How well do first-principles methods describe C14H10O2N4 (P-1)?

Volume. Measurements give 10.11 Å³/atom (294 K, diffraction). Calculations give 9.39 Å³/atom with r²SCAN+rVV10.